Formula  Symmetry  System  Method  Remark  Result  observed
NbS₄Tl₃  #217  Hg replacing Tl, 16.7% Hg doping  HSE06  -  theoretical largest eigenvalue gap in the neighborhood of the Fermi level 1.215 eV; theoretical energy of the lowest unoccupied state relative to the highest occupied state 0.000 eV  undoped NbS4Tl3 (I-43m): optical gap 2.5 eV (optical transmittance edge)
MgO₃Si post-perovskite  #63  Br replacing O (site 2 of 2), substitution level 1/36  r²SCAN  -  theoretical largest eigenvalue gap in the neighborhood of the Fermi level 5.095 eV; theoretical energy of the lowest unoccupied state relative to the highest occupied state 0.000 eV  undoped MgO3Si (enstatite, Pbca): band gap 8.8 eV (300 K, normal-incidence specular reflectance)
LiNbO₂  #194  -  evGW@r2SCAN  -  theoretical largest eigenvalue gap in the neighborhood of the Fermi level 2.747 eV; theoretical energy of the lowest unoccupied state relative to the highest occupied state 2.747 eV  -
double perovskite Ba₂MgO₆U  -  N replacing O, substitution level 1/18  HSE06  -  theoretical largest eigenvalue gap in the neighborhood of the Fermi level 1.942 eV; theoretical energy of the lowest unoccupied state relative to the highest occupied state 1.334 eV; net spin magnetization integrated over the cell 1 Bohr magnetons; maximum local spin moment 0.418 Bohr magnetons  -
B₂CaH₁₆N₄  #12  neutral B-on-N antisite, 69 atoms per supercell  RS-DDH  -  theoretical largest eigenvalue gap in the neighborhood of the Fermi level 7.876 eV; theoretical energy of the lowest unoccupied state relative to the highest occupied state 7.876 eV  -
Ba₃O₉PbZr₂  #164  Sc replacing Zr, substitution level 1/6  HSE06  -  theoretical largest eigenvalue gap in the neighborhood of the Fermi level 4.221 eV; theoretical energy of the lowest unoccupied state relative to the highest occupied state 0.000 eV; net spin magnetization integrated over the cell 0.996 Bohr magnetons; maximum local spin moment 0.101 Bohr magnetons  -
O₈Sr₃V₂  #166  -  HSE06  -  theoretical largest eigenvalue gap in the neighborhood of the Fermi level 5.403 eV; theoretical energy of the lowest unoccupied state relative to the highest occupied state 5.403 eV  band gap 3.75 eV (powder, UV-vis diffuse reflectance)
Cl₃FrTl  #148  -  HSE06  doubtful  theoretical largest eigenvalue gap in the neighborhood of the Fermi level 2.191 eV  -
ordered CdS₀.₂₅Te₀.₇₅  #31  -  HSE06  -  theoretical largest eigenvalue gap in the neighborhood of the Fermi level 1.585 eV; theoretical energy of the lowest unoccupied state relative to the highest occupied state 1.585 eV  -
MgO₆Zn₅  #6  Cu replacing Zn (site 3 of 5), substitution level 1/10  r2SCAN+D3(BJ)  -  theoretical largest eigenvalue gap in the neighborhood of the Fermi level 0.290 eV; theoretical energy of the lowest unoccupied state relative to the highest occupied state 0.191 eV  -
BFS  #38  -  HSE06+D3(BJ)  -  theoretical largest eigenvalue gap in the neighborhood of the Fermi level 3.673 eV; theoretical energy of the lowest unoccupied state relative to the highest occupied state 3.673 eV  -
C₂Mg  #136  As replacing Mg, substitution level 1/16  HSE06  doubtful: the cell's symmetry or starting geometry may have kept it from a lower structure  theoretical largest eigenvalue gap in the neighborhood of the Fermi level 1.539 eV; theoretical energy of the lowest unoccupied state relative to the highest occupied state 1.539 eV  -